First-principles data

1. tantalum vanadium oxide (Ta2VO6) (space group P42/mnm, tetragonal): PET-OMat-S (machine-learned potential) (remark: not the ground state) average volume per atom 12 A^3/atom [expt.: volume = 11.05 Å³/atom (diffraction)]
2. Ag2ZnSnS3Te (space group Cm, monoclinic), +1.5% shear strain between [100] and [010]: DFT (PBEsol) computed band-gap energy 0.0 eV
3. Pb2SSe, 2D slab, +0.8% biaxial strain in its plane: HSEsol (remark: doubtful) E_vac − E_CBM 2.9 eV
4. rubidium zinc iodide (RbZn2I5) (space group C2, monoclinic): SevenNet-l3i5 (machine-learned potential) lowest zone-center optical phonon frequency (negative if imaginary) 17.20 cm^-1